DFT results

Task: estimate the DFT (PBEsol) result for ordered PdGe0.5Si0.5 (Pm).
Answer: V/N 15.2 Å³/atom

Q: What does rVV10 give for a sheet of orthorhombic GeS (Pnma) (4 layers)?
A: The mean NN distance is 2.477 angstrom, the separation of the outermost nuclei along the surface normal is 18.80 angstrom and the avg. interlayer spacing is 5.388 angstrom.

Task: estimate the PET-MAD-S 1.6 (machine-learned potential) result for PdAuSn8 intermetallic (C222).
Answer: bulk modulus 54 GPa

Task: estimate the DFT (PBEsol) result for ordered Mg0.375Zn0.625Te (Cm).
Answer: hole effective mass m_h* harmonically averaged over directions 0.284 m0

Q: What does MACE-MPA-0+D3(BJ) (machine-learned potential) give for HfTiO4 (C2/m)?
A: The enthalpy of formation is -3.48 eV/atom.
As measured, HfTiO4 (orthorhombic alpha-PbO2 type, disordered, Pbcn) has a formation enthalpy of -2034 kJ/mol, or -3.513 eV/atom (powder, 298 K, oxide-melt solution calorimetry with tabulated oxide enthalpies).

Task: estimate the PBE+D3 result for Sb substituting for As in Ga5P4As (I-4) (1 in 4).
Answer: theoretical largest gap near E_F 1.254 eV and theoretical HOMO-LUMO gap 1.254 eV
As measured, undoped Ga5P4As (alloy, F-43m) has a band gap of 2.2 eV (300 K).

Task: estimate the PBE+D3(BJ) result for the point defect Pb_{Sb} in BiSbSTe2 (R3m) (site fraction 1/7).
Answer: ΔE_sub 0.03 eV

Q: What does DFT (PBEsol) give for B2 HfRu?
A: The V/N is 16.4 Å³/atom.
As measured, it has a volume of 16.77 Å³/atom (diffraction).

Task: estimate the DFT (PBE) result for Ba6GaBiO2 (barium gallium bismuth oxide) (P4/mmm).
Answer: V/N 32.8 Å³/atom

Task: estimate the DFT (PBE) result for K4Sn3Si9P12 (Pm).
Answer: ρ 2.688 g/cm3, mean NN distance 2.461 angstrom, lattice parameter a 9.844 angstrom, cell length b 3.666 angstrom, unit-cell edge length c 19.46 angstrom and β angle of the conventional unit cell 90.72 °

Q: What does DFT (PBE) give for the ordered Mg0.25Zn0.75O (010) surface (Amm2) (11.9 Å slab)?
A: The ionisation energy is 5.89 eV.

Q: What does DFT (PBEsol) give for the (010) surface of Fe2SbAsS2 (P-1) (10.8 Å film) (remark: doubtful)?
A: The work function φ is 4.64 eV.

Q: What does r²SCAN+D4 give for the (110) surface of MgAg2La (Fm-3m) (10.1 Å film)?
A: The density of states within about 0.2 eV of the Fermi energy is 0.740 states/eV per atom.

Q: What does DFT (PBEsol) give for the point defect Ge_{Sb} in In2AlAs2Sb (P3m1) (site fraction 1/4)?
A: The lattice parameter a is 4.256 angstrom, the unit-cell edge length c is 10.63 angstrom, the average distance from the dopant site to its 4 nearest neighbors is 2.594 angstrom and the per-atom volume change ΔV/V_0 is -2.095 %.

Task: estimate the rev-vdW-DF2 result for a sheet of GeBiSbTe4 (R3m) (layer number N = 1) (remark: doubtful).
Answer: ionisation energy 5.37 eV

Q: What does DFT (PBE) give for a sheet of ordered Bi2Te1.5S1.5?
A: The ionisation energy is 5.56 eV.

Task: estimate the DFT (PBE) result for Pb4SnSe5 (R-3m).
Answer: V/N 29.6 Å³/atom

Task: estimate the DFT (PBEsol) result for CsCuCl2Br (Cmcm).
Answer: V/N 27.0 Å³/atom

Q: What does DFT (PBEsol) give for rock-salt sodium iodide?
A: The V/N is 32.8 Å³/atom.
Experiment gives it a volume of 33.90 Å³/atom (diffraction).

Task: estimate the rev-vdW-DF2 result for face-centered cubic silver (remark: doubtful).
Answer: density of states within about 0.2 eV of the Fermi energy 0.260 states/eV per atom

Task: estimate the PBE0@PBE result for the (010) surface of LiInSe2 (Pna21) (8.6 Å film).
Answer: theoretical direct band gap 3.425 eV
In the lab, bulk LiInSe2 (Pna21) shows a band gap of 2.83 eV (298 K).

Task: estimate the PBE+D3(BJ) result for the point defect Zr_{Sn} in HfSnS2Se2 (P3m1) (site fraction 1/4).
Answer: lattice parameter a 3.707 angstrom, unit-cell edge length c 11.87 angstrom, average distance from the dopant site to its 6 nearest neighbors 2.645 angstrom and per-atom volume change ΔV/V_0 0.192 %

Task: estimate the DFT (PBEsol) result for a (110) film of LiAg (about 11 Å thick).
Answer: density of states within about 0.2 eV of the Fermi energy 0.309 states/eV per atom

Task: estimate the vdW-DF2 result for a (100) slab of LaIrSi3 (lanthanum iridium silicide) (I4mm) (4.3 Å slab) (remark: doubtful: it includes the strain energy of another functional's geometry).
Answer: γ_surf 0.99 J/m2